Calculated properties

According to r²SCAN, Cs2HgGeSe4 (I-42m) (-1.2% uniaxial deformation along [110]) has a unit cell dimension a of 8.616 Å, a unit-cell parameter c of 7.134 Å, a ρ of 5.362 g/cc, a ⟨dNN⟩ of 2.728 Å, a shortest bond length from Hg to its first coordination sphere of 2.738 Å and a distance from Hg to its farthest first-shell neighbor of 2.740 Å. According to r²SCAN, Ba2Au3Ga (Pmm2) has a unit cell dimension a of 4.366 Å, a b lattice parameter of 4.733 Å, a unit-cell parameter c of 8.182 Å, a ρ of 9.185 g/cc and a ⟨dNN⟩ of 2.916 Å. At the HSE level, Cs2Al2As2S (C2/m) (at a pressure of 4 GPa) shows a unit cell dimension a of 12.92 Å, a b lattice parameter of 3.965 Å, a unit-cell parameter c of 8.555 Å, a ρ of 4.472 g/cc, a ⟨dNN⟩ of 2.613 Å and a shortest bond length from As to its first coordination sphere of 2.459 Å. According to r²SCAN, Ti3Ru (Immm) has a unit cell dimension a of 3.100 Å, a b lattice parameter of 4.484 Å, a unit-cell parameter c of 9.023 Å, a ρ of 6.480 g/cc, a ⟨dNN⟩ of 2.613 Å and a shortest bond length from Ti to its first coordination sphere of 2.575 Å. In experiments on Li2O (Fm-3m), a = 4.606 Å (neutron scattering) and the density is 2013 kg/m³ (298 K). At the HSE level, α-Li2O shows a unit cell dimension a of 4.566 Å, a ρ of 2.084 g/cc, a ⟨dNN⟩ of 1.977 Å and an avg. distance from Li to its 4 NNs of 1.977 Å. According to r²SCAN, Mn2RuAl3 (P4/mmm) has a unit cell dimension a of 3.053 Å, a unit-cell parameter c of 8.731 Å, a ρ of 5.956 g/cc, a ⟨dNN⟩ of 2.574 Å and an avg. distance from Al to its 8 NNs of 2.604 Å. Experimentally, unstrained HgSe (zincblende, F-43m) has a = 6.08 Å and a density of 8.2 g/cm³ (300 K). According to r²SCAN, zinc-blende HgSe (-1.5% uniaxial deformation along [111]) has a unit cell dimension a of 6.173 Å, a ρ of 7.897 g/cc, a ⟨dNN⟩ of 2.673 Å, a shortest bond length from Hg to its first coordination sphere of 2.673 Å, a distance from Hg to its farthest first-shell neighbor of 2.673 Å and a mean lateral strain ε_lat of 0.479 %. According to r²SCAN, Ag3TaSSe3 (R3m) (-0.75% biaxial strain in the (0001) plane) has a unit cell dimension a of 8.574 Å, a unit-cell parameter c of 11.09 Å, a ρ of 5.458 g/cc, a ⟨dNN⟩ of 2.453 Å, a shortest bond length from Ta to its first coordination sphere of 2.314 Å and a distance from Ta to its farthest first-shell neighbor of 2.472 Å. In experiments on ZrMo2O8 (Pmn21), a = 5.88, b = 7.316, c = 9.139 Å (diffraction, on the paper's own axes). In experiments on ZrMo2O8 (phase not stated), the density is 3.9 g/cm³. At the r²SCAN level, ZrMo2O8 (Pmn21) shows a unit cell dimension a of 5.908 Å, a b lattice parameter of 7.341 Å, a unit-cell parameter c of 9.195 Å, a ρ of 3.424 g/cc, a ⟨dNN⟩ of 1.782 Å and a shortest bond length from Mo to its first coordination sphere of 1.691 Å. According to r²SCAN, HfNiCuAl (Imm2) has a unit cell dimension a of 4.314 Å, a b lattice parameter of 4.311 Å, a unit-cell parameter c of 6.094 Å, a ρ of 9.603 g/cc, a ⟨dNN⟩ of 2.639 Å and an avg. distance from Ni to its 8 NNs of 2.640 Å. According to r²SCAN+rVV10, Mo2SSeTe2 (R3m) ((0001) biaxial strain, ε = +1.2%) has a unit cell dimension a of 3.431 Å, a unit-cell parameter c of 39.71 Å, a ρ of 6.869 g/cc, a ⟨dNN⟩ of 2.570 Å, a shortest bond length from Se to its first coordination sphere of 2.544 Å and a distance from Se to its farthest first-shell neighbor of 2.544 Å. When Bi2SiO5 (Cmc21) is measured, a = 15.19, c = 5.314 Å (on the paper's own axes). At the r²SCAN level, Bi2SiO5 (Cmc21) shows a unit cell dimension a of 15.24 Å, a b lattice parameter of 5.490 Å, a unit-cell parameter c of 5.340 Å, a ρ of 7.822 g/cc, a ⟨dNN⟩ of 1.892 Å and a shortest bond length from Bi to its first coordination sphere of 2.164 Å. When Ni2B (CuAl2 type, I4/mcm) is measured, the density is 7.9 g/cm³. At the r²SCAN level, Ni2B (P-62m) shows a unit cell dimension a of 5.391 Å, a unit-cell parameter c of 3.112 Å, a ρ of 8.154 g/cc and a ⟨dNN⟩ of 2.082 Å. At the r²SCAN level, Mg3Au4Sn (Im-3m) shows a unit cell dimension a of 6.651 Å, a ρ of 11.06 g/cc and a ⟨dNN⟩ of 2.880 Å. According to r²SCAN, ScInF4 (C2/c) has a unit cell dimension a of 13.42 Å, a b lattice parameter of 5.235 Å, a unit-cell parameter c of 5.734 Å, a ρ of 4.045 g/cc, a ⟨dNN⟩ of 2.082 Å and a ∠(a, c) of the conventional cell of 106.1 deg. When unstrained PdCoO2 (3R delafossite, R-3m) is measured, a = 2.83, c = 17.73 Å (300 K). At the r²SCAN level, delafossite PdCoO2 (+0.5% uniaxial deformation along [0001]) shows a unit cell dimension a of 2.821 Å, a unit-cell parameter c of 17.84 Å, a ρ of 7.992 g/cc, a ⟨dNN⟩ of 1.922 Å, a shortest bond length from Pd to its first coordination sphere of 2.008 Å and a distance from Pd to its farthest first-shell neighbor of 2.008 Å. According to r²SCAN, WCo3Al2 (P4/mmm) ((001) biaxial strain, ε = +0.75%) has a unit cell dimension a of 2.761 Å, a unit-cell parameter c of 9.312 Å, a ρ of 9.700 g/cc, a ⟨dNN⟩ of 2.464 Å, a shortest bond length from Co to its first coordination sphere of 2.430 Å and a distance from Co to its farthest first-shell neighbor of 2.906 Å. As measured, unstrained SiC (2H wurtzite, P63mc) has a = 3.079, c = 5.053 Å (single crystal, X-ray diffraction) and a density of 3.2 g/cm³ (single crystal, X-ray density, X-ray diffraction). At the r²SCAN level, 2H-SiC ((11-20) biaxial strain, ε = +1.5%) shows a unit cell dimension a of 3.106 Å, a unit-cell parameter c of 5.123 Å, a ρ of 3.141 g/cc, a ⟨dNN⟩ of 1.892 Å, a shortest bond length from C to its first coordination sphere of 1.892 Å and a distance from C to its farthest first-shell neighbor of 1.922 Å. According to r²SCAN+D3(BJ), CuAgAl2C2O2Cl8 (P1) has a unit cell dimension a of 6.877 Å, a b lattice parameter of 6.977 Å, a unit-cell parameter c of 8.524 Å, a ρ of 2.480 g/cc, a ⟨dNN⟩ of 1.863 Å and a shortest bond length from O to its first coordination sphere of 1.124 Å. According to r²SCAN, Mg3Rh3In (R-3m) has a unit cell dimension a of 8.805 Å, a unit-cell parameter c of 5.362 Å, a ρ of 6.869 g/cc and a ⟨dNN⟩ of 2.683 Å. As measured, Nb3Te (Pm-3n) has a = 5.261 Å. According to GGA-PBEsol, A15 Nb3Te has a unit cell dimension a of 5.226 Å, a ρ of 9.454 g/cc, a ⟨dNN⟩ of 2.690 Å and an avg. distance from Te to its 12 NNs of 2.921 Å. In experiments on Mg2C (Fm-3m), the density is 2.503 g/cm³ (cubic). At the r²SCAN level, antifluorite Mg2C shows a unit cell dimension a of 5.422 Å, a ρ of 2.526 g/cc, a ⟨dNN⟩ of 2.348 Å, a shortest bond length from Mg to its first coordination sphere of 2.348 Å and a distance from Mg to its farthest first-shell neighbor of 2.348 Å. According to r²SCAN, KNaLiVTe4 (I-4) has a unit cell dimension a of 7.800 Å, a unit-cell parameter c of 9.096 Å, a ρ of 3.783 g/cc and a ⟨dNN⟩ of 2.774 Å. At the r²SCAN level, HfMoGa (P4/nmm) shows a unit cell dimension a of 3.756 Å, a unit-cell parameter c of 7.389 Å, a ρ of 10.96 g/cc, a ⟨dNN⟩ of 2.701 Å and an avg. distance from Mo to its 8 NNs of 2.674 Å.